With r2SCAN+U, we obtain for monoclinic NbV2O6 (space group Pc, #7) a shear modulus of 96 GPa and a Young's modulus of 248 GPa.
With DD-r2SCANH with spin-orbit coupling, we obtain for InCrNbO7 (space group P-1) an excess of the least direct gap over the band gap by DD-r2SCANH of 0.05 eV.
Calculations on tetragonal La4ThSe4S4 (space group I-4, #82) with r2SCAN+rVV10 yield a shear modulus of 33.4 GPa and a Young's modulus of 85.1 GPa.
With r2SCAN+rVV10, we obtain for cubic ordered CdSe0.5S0.5 (space group P213, #198) a density of 5.77 g/cm³, an energy above competing phases of 74 meV/atom and a cohesive energy of 2.79 eV/atom.
Calculations on trigonal Cu2B2O3I2 (space group P321, #150) with DFT (r2SCAN) yield a volume of 20 Å³/atom.
Calculations on tetragonal lanthanum oxybromide (space group P4/nmm, #129) with r2SCAN+U, at the ground state's structure yield an estimated depth of Ce³⁺'s 5d level below the conduction band of 0.40 eV.
Calculations on the (0001) surface of trigonal Bi2Se (space group P-3m1, #164) with r2SCAN+rVV10 yield a surface energy of 0.1 J/m2.
Calculations on monoclinic Se2S (space group C2, #5) with a learned potential, on slabs that it relaxed and DFT didn't yield a mean surface energy of the equilibrium shape, from slabs that a learned potential relaxed and DFT didn't of 0.23 J/m², a share of the equilibrium shape on its main form of face, from slabs that a learned potential relaxed and DFT didn't of 30 %, a flatness of the equilibrium shape, from slabs that a learned potential relaxed and DFT didn't of 1.05, an elongation of the equilibrium shape, from slabs that a learned potential relaxed and DFT didn't of 1.54 and a sphericity of the equilibrium shape, from slabs that a learned potential relaxed and DFT didn't of 0.91.
Calculations on the (120) surface of monoclinic Ni4TlPb4Bi8 (space group P21, #4) (spin polarisation off) with DFT (r2SCAN) (remark: perhaps lowered by a distortion) yield a surface energy of 0.1 J/m2.
With r2SCAN+rVV10, we obtain for orthorhombic BaAuC8 (space group Pmmm, #47) an energy of formation of -0.1 eV/atom.
With DFT (r2SCAN), we obtain for Ti13S14 (space group Pm) a volume of 15 Å³/atom.
Calculations on LiRhAl2 (space group Cmcm) with r2SCAN, at 300 K with vibrations yield a volume at 300 K with vibrations by r2SCAN of 13.72 Å³ per atom. Measurements on LiRhAl2 (Fm-3m) find a volume of 13.35 Å³/atom (diffraction).
Calculations on rhombohedral NaSnP (space group R3m, #160) with HSE06+D3 yield a computed band gap of 1.2 eV. In experiments on NaSnP (P63mc), the band gap is 0.95 eV (powder, diffuse reflectance).
Calculations on Be2TiN2 (space group P63/mmc) with hybrid DFT (HSE06) yield a computed band gap of 1.3 eV.
With DFT (r2SCAN), we obtain for monoclinic KCuU2V2O12 (space group P21/c, #14) an energy of formation of -2.7 eV/atom.
With r2SCAN+U, we obtain for orthorhombic ordered K0.5Na0.5CuO2 (space group Pmmn, #59) a net moment of 0.0 μB/atom.